PET-OMat-S (machine-learned potential) run on monoclinic C4 Cs2 K1 Pt2 Rb1 in Cm finished: isotropic shear modulus μ (Hill approximation) = 15.51 GPa, polycrystalline Young's modulus (Hill) = 40.62 GPa, Γ-point frequency of the computational cell's topmost phonon branch = 1793 cm-1, E_mix (ref. CsRbPtC2 and CsKPtC2, both P3m1) = -0.272 meV/atom, Poisson's ratio (Hill) = 0.309, longitudinal sound speed in the polycrystalline material = 3.390 km/s
PET-OMAD-S (machine-learned potential) run on orthorhombic Al1 As1 In1 P1 in Pmm2 finished: Debye temperature (elastic) = 312.9 K
PBEsol run on hexagonal As1 Au1 C2 Ti4 in P-6m2 finished: ΔHf = -0.85 eV atom⁻¹
r2SCAN run on tetragonal Se1 Te3 Zn4 in P4/mmm finished: mass per unit volume = 6.686 g/cm^3, mean nearest-neighbor separation = 2.723 Å, lattice parameter along the a axis = 3.977 Å, length of lattice vector c = 11.36 Å, mean Zn-site bond distance (CN = 6) = 2.822 Å
PBEsol run on tetragonal Ag2 Ca1 S4 Si1 in I-42m finished: effective mass of electrons = 0.25 m_e
PBEsol+DMFT run on orthorhombic yttrium nickel boride (YNiB2) in Amm2 finished: maximum PM-phase persistent d-shell moment = 0.070 μB, largest instantaneous d-shell moment m_inst = 1.075 μB, quasiparticle mass enhancement factor m*/mb = 1.090
rev-vdW-DF2 run on 1T-NbTe2 in P-3m1, uniaxial strain ε = -1.5% along [1-100] finished: calculated energy band gap = 0.00 eV [experimental value: unstrained NbTe2 (C2/m): band gap = 0 eV (a metal, no gap)]
SevenNet-0 (machine-learned potential) run on tetragonal Mg-Sc-Os compound Mg3Sc2Os in P4/mmm finished: ΔHf = -0.24 eV atom⁻¹
r2SCAN run on trigonal sodium silver cadmium sulfide (NaAgCdS2) in P3m1 finished: ΔHf = -0.75 eV atom⁻¹
vdW-DF3-opt1 run on orthorhombic gallium oxide (GaO) in Imm2, uniaxial strain ε = -0.5% along [010] finished: mean atomic volume = 15.1 Å3/atom
LDA run on tetragonal Ta-Nb-Ru-Pt compound TaNbRu4Pt2 in I4/mmm finished: density of states within about 0.2 eV of the Fermi energy = 0.813 states/eV per atom
PET-OMat-S (machine-learned potential) run on Au2CuSn in P4/mmm (remark: without LO-TO splitting) finished: ω_max(Γ) = 134 cm-1